Calculated properties

Zn5Se2Te3 in No. 160, (10-10) in-plane biaxial strain of -1% | PBE | hole mass (harmonic mean over directions): 0.200 m_e | energy relative to the unstrained cell: 1.765 meV/atom | mean in-plane stress, positive in tension: -0.925 GPa
MgFeO2 in R-3m | PBEsol | lowest optical phonon at the zone centre (negative if imaginary): 200.1 cm⁻¹
Ti2ZrHf3N6 in No. 6, (001) in-plane biaxial strain of -1.5% | RPBE | computed band gap: 0.00 eV
Bi2AuAgBa2 in No. 187 | r2SCAN+D3(BJ) | computed band gap: 0.00 eV
sphalerite-type CdSe, (001) in-plane biaxial strain of +1% | r2SCAN+rVV10 | mean electron mass: 0.09 electron masses [experiment: CdSe (F-43m): electron mass 0.119 m_e (film, doped, 10.5 nm, 4.2 K, cyclotron resonance)]
PbMgZr2O6 in P4/mmm | PBEsol | density: 6.125 g/cm³ | mean distance to the nearest neighbour: 2.207 Å | lattice constant a: 4.104 Å | lattice constant c: 8.208 Å | mean distance from the Mg site to its 12 nearest neighbours: 2.851 Å
Cu2MgSnS4 in P-3m1, at 4 GPa | AM05 | volume: 20.5 Å³ per atom
NiNa2Cl4 in No. 141, without spin polarization | PBEsol | lattice constant a: 7.946 Å | lattice constant c: 9.135 Å | density: 2.838 g/cm³ | mean distance to the nearest neighbour: 2.370 Å
SiTe2 in P-3m1, on the lattice of VTe2 | PBE+D3(BJ) | lowest optical phonon at the zone centre (negative if imaginary): 88.53 cm⁻¹
1T-SnSe2 in P-3m1, -1.5% uniaxial strain along [1-100] | PBE+D3(BJ) | computed smallest direct gap: 0.945 eV [experiment: unstrained SnSe2 (P-3m1): smallest direct gap 1.62 eV (optical measurement)]
Al2CS in No. 160, (0001) biaxial strain, ε_∥ = -3.6%, ε_⊥ = 0 | HSE06@PBE | computed band gap: 1.52 eV
matlockite (PbFCl), -1.5% uniaxial strain parallel to [001] | HSE06@PBE | computed band gap: 4.48 eV [experiment: unstrained PbFCl (P4/nmm): optical gap 4.59 eV (single crystal, transmission edge)]